Zr₂VC₂N (P3̄m1) by PBEsol => energy of formation -1.1 eV/atom
KLi₂PO₃S (Cm) by SevenNet-l3i5 (machine-learned potential) => shear modulus (Hill average) 15.47 GPa, Young's modulus (Hill average) 38.91 GPa, Poisson's ratio (Hill average) 0.258, longitudinal speed of sound in a polycrystal 4.527 km/s, transverse speed of sound in a polycrystal 2.587 km/s, elastic Debye temperature 349.1 K
SiGe (Imm2) by r²SCAN+SOC => calculated band gap 0.4 eV; vs lab value: Si0.5Ge0.5 (alloy, amorphous): optical gap = 1.43 eV (film, hydrogenated a-Si,Ge:H, about 50 at.% Ge, magnetron sputtered, Tauc plot)
LaRhAu₂ (I4/mmm) by PBEsol (remark: without LO-TO splitting) => top optical phonon 162 cm-1
Ta₆CN₅ (P3̄1m) by r2SCAN => volume 11 Å³/atom
ε1-Cu3Ge (Pmmn), +2% biaxial strain in the (010) plane by r2SCAN => lattice constant a 4.262 Å, lattice constant b 5.128 Å, lattice constant c 4.612 Å, density 8.675 g/cm³, mean distance to the nearest neighbour 2.557 Å, shortest distance from Ge to its first shell of neighbours 2.564 Å; vs lab value: Cu3Ge (Pmmn): a = 4.2 Å (on the paper's own axes)
KLiB2O4 (I-4) by DD-r²SCANH => calculated band gap 9.8 eV
ZrCu₂Ga (Fm3̄m), -2.25% axial strain in the [111] direction by r²SCAN+rVV10+SOC => density of states within about 0.2 eV of the Fermi level 0.279 states/eV per atom, mean Fermi velocity 7.874 10⁵ m/s, energy relative to the unstrained cell 4.374 meV/atom, uniaxial stress, positive in tension -4.591 GPa
Cd₂HfSnO₆ (R3), (0001) plane strained biaxially by -1.5% by r2SCAN (remark: without LO-TO splitting) => top optical phonon 765 cm-1
SrRu₃Ga₂ (P6/mmm) by PBEsol => transverse speed of sound in a polycrystal 2.578 km/s, elastic Debye temperature 332.6 K
MgPd₂Cd₃ (P6/mmm) by HSEsol => calculated band gap 0.0 eV
TaCo2Ni (P4/mmm) by PBEsol => elastic constant C12 175.8 GPa, elastic constant C13 202.4 GPa, elastic constant C33 381.9 GPa, elastic constant C44 176.6 GPa, largest spin moment on one atom 0.398 μB, Poisson's ratio (Hill average) 0.273
Cd2MnS3 (P63mc) by PBEsol+DMFT (remark: not the ground state) => largest lasting moment of a d shell in the paramagnet 4.824 μB, largest instantaneous moment of a d shell 4.842 μB
CsLiCdSe₂ (I4̄m2), at the lattice parameters of CsLiCdS₂ by TM => calculated band gap 2.2 eV
AlSc2In (P4/mmm) by r2SCAN => density of states within about 0.2 eV of the Fermi level 0.815 states/eV per atom, mean Fermi velocity 3.239 10⁵ m/s
Sc₂WB₆ (P6/mmm) by OFR2 => volume 9 Å³/atom
Nowotny–Juza LiZnP, at 9 GPa by r2SCAN => lattice constant a 5.508 Å, density 4.106 g/cm³, mean distance to the nearest neighbour 2.385 Å, shortest distance from Li to its first shell of neighbours 2.385 Å, longest distance from Li to its first shell of neighbours 2.385 Å, change in volume -9.886 %; vs lab value: LiZnP (filled zincblende, F-43m) at ambient pressure: a = 5.76 Å
Pb2Ge3C (Imm2), on the lattice of Sn2Ge3C by HSE06 => calculated band gap 0.0 eV
Zn₃Al (I4/mmm) by PET-OMat-S (machine-learned potential) (remark: without LO-TO splitting) => top optical phonon 215 cm-1
fluorite CaF₂ by HSE06 => calculated smallest direct gap 9.717 eV; vs lab value: smallest direct gap = 11.7 eV (fluorite, single crystal, Γ15-Γ1 interband transition, above exciton peak, reflection spectra)
CrB-type VB (Cmcm) by AM05 => volume 9 Å³/atom; vs lab value: volume = 9.43 Å³/atom (diffraction)
Hf₂Zr₂P (P3̄m1) by PBEsol (remark: without LO-TO splitting) => top optical phonon 387 cm-1
Hf₂Ge (I4/mcm) by r²SCAN+rVV10 => density of states within about 0.2 eV of the Fermi level 0.321 states/eV per atom
SnPbSi₂ (R3m) by PET-OMat-S (machine-learned potential) => energy of formation 0.3 eV/atom
MgGeO₃ ilmenite, (101̄0) biaxial strain, ε_∥ = +3%, ε_⊥ = 0 by r2SCAN => energy relative to the unstrained cell 21.79 meV/atom, mean in-plane stress, positive in tension 11.16 GPa
ScAu₄Sn (P6/mmm) by HSEsol => volume 19 Å³/atom
Ba₄SbICl₄ (Cm), +1.5% axial strain in the [010] direction by r2SCAN => lattice constant a 19.06 Å, lattice constant b 5.006 Å, lattice constant c 8.226 Å, density 3.979 g/cm³, mean distance to the nearest neighbour 3.205 Å, shortest distance from Ba to its first shell of neighbours 3.054 Å
Pt₁₀CuNi (Imm2) by EAM (force field) => shear modulus (Hill average) 62.31 GPa, Young's modulus (Hill average) 172.6 GPa, highest zone-centre vibration of the computed cell 191.7 cm⁻¹, energy of mixing from Pt5Ni and Pt5Cu in the P-62m structure -0.284 meV/atom, Poisson's ratio (Hill average) 0.385, longitudinal speed of sound in a polycrystal 4.091 km/s
Ir7Ga (Fm-3m) by r2SCAN => lowest optical phonon at the zone centre (negative if imaginary) 78.25 cm⁻¹
In6PAs3Sb2 (P3m1) by PET-OMat-S (machine-learned potential) => energy of formation -0.2 eV/atom
MnCr2S4 (P-1), on the lattice of MnCr2Se4 by LDA => largest spin moment on one atom 4.445 μB; vs lab value: unstrained MnCr2S4 (Fd-3m): ordered moment = 4.7 μB (powder, for Mn, 4.2 K, neutron diffraction)
InAu2AsTe4 (P1) by PBEsol (remark: doubtful: the gap is so narrow that the bands may be inverted) => hole mass (harmonic mean over directions) 0.331 m_e